First-principles data

B3 magnesium sulphide | optB86b-vdW | calculated band gap E<sub>g</sub> 3.44 eV
1T-palladium ditelluride | r2SCANh | mean atomic volume 25.0 A^3/atom [lab value: volume 23.90 Å³/atom (113 K, diffraction)]